Na2ZrSiO5 (P21/c): calculated and measured properties

Volume. Calculations give 12.55 Å³/atom with r2SCAN meta-GGA. Experiment gives 12.52 Å³/atom (diffraction).